Calculated properties

tetragonal CuAlO2 (No. 99) by GGA-PBE => formation energy -1.3 eV atom⁻¹
NbWMo2Se8 (P3m1), at 6 GPa by PBE+D3(BJ) => volumetric strain -8.224 %
RhCo (R-3m), at 1.5 GPa by GGA-PBE => N(E) within ~0.2 eV of E_F 1.490 states/eV per atom, avg. Fermi velocity v_F 3.622 10⁵ m/s, DOS spin polarization near E_F -19.60 %, largest local spin magnetic moment μ_spin 1.796 μB
4H-BaRuO3 (P63/mmc) by GGA-PBE => computed bandgap 0.0 eV
hexagonal HfC (No. 186), -1.5% biaxial strain in the (0001) plane by GGA-PBE => (0001) out-of-plane strain 2.706 %
VW3 (Cmmm), +1.6% biaxial strain in the (010) plane by PET-OMAD-S (machine-learned potential) (remark: without LO-TO splitting) => ω_max(Γ) 260 cm^-1
Pb2SbPO6 (Pmm2) by GGA-PBE => directionally averaged hole effective mass (harmonic mean) 0.678 mₑ
orthorhombic K2NaGaP2 (No. 72) by revPBE (remark: doubtful) => directionally averaged hole effective mass (harmonic mean) 0.588 mₑ
α-quartz SiO2 (No. 154) by rSCAN => volume 13 A^3/atom; vs observed: volume 12.55 Å³/atom (diffraction)
Pt3In3Sn2 (Pm) by GGA-PBEsol => N(E) within ~0.2 eV of E_F 0.332 states/eV per atom
Pt2Mo-type VNi2 (Immm), -0.5% biaxial strain in the (100) plane by MEAM (force field) (remark: doubtful: it relaxed to a cell whose proportions differ from the given one's by over 8%) => volume 12 A^3/atom; vs observed: unstrained VNi2 (Immm): volume 11.57 Å³/atom (diffraction)
trigonal Mg4S2SeTe (No. 156) by GGA-PBE => computed E_g^dir 1.422 eV